{"compound": "MgIr2Ga", "space_group": "#123", "system": "(100) biaxial strain, ε = +1.5%", "method": "SCAN+rVV10", "volume [Å³ per atom]": 13.8}
{"compound": "TaWRu4Ir2", "space_group": "#12", "method": "r2SCAN+SOC", "volume [Å³ per atom]": 14.4}
{"compound": "platinum", "space_group": "#63", "method": "N12", "volume [Å³ per atom]": 15.3, "experiment": "Pt (Fm-3m): volume 15.08 Å³/atom (diffraction)"}
{"compound": "AuAgIn4", "space_group": "#123", "method": "r2SCAN", "volume [Å³ per atom]": 23.8}
{"compound": "Rb3ScAl2Sb3H3", "space_group": "#146", "method": "r2SCAN0", "volume [Å³ per atom]": 28.1}
{"compound": "Sc2ZrZnCu2Al3", "space_group": "Amm2", "method": "PET-OMat-S (machine-learned potential)", "volume [Å³ per atom]": 17.1}
{"compound": "TaPd2", "space_group": "Immm", "system": "-0.75% biaxial strain in the (100) plane", "method": "r2SCAN", "volume [Å³ per atom]": 15.5, "experiment": "unstrained TaPd2 (Immm): volume 15.36 Å³/atom (diffraction)"}
{"compound": "Pd7Li", "space_group": "#225", "method": "PBEsol", "volume [Å³ per atom]": 14.2}
{"compound": "Ga2Al3As3Sb2", "space_group": "#44", "system": "(001) biaxial strain, ε = +1.5%", "method": "r2SCAN", "volume [Å³ per atom]": 25.7}
{"compound": "Ag2CuSiTe4", "space_group": "#121", "system": "under uniaxial strain of +2% in the [001] direction", "method": "PET-OMAD-S (machine-learned potential)", "volume [Å³ per atom]": 28.0}
{"compound": "Pb2HgZn3O6", "space_group": "#156", "method": "MACE-MPA-0 (machine-learned potential)", "volume [Å³ per atom]": 16.3}
{"compound": "Ru2ZrN", "space_group": "#65", "method": "HSE06", "volume [Å³ per atom]": 13.7}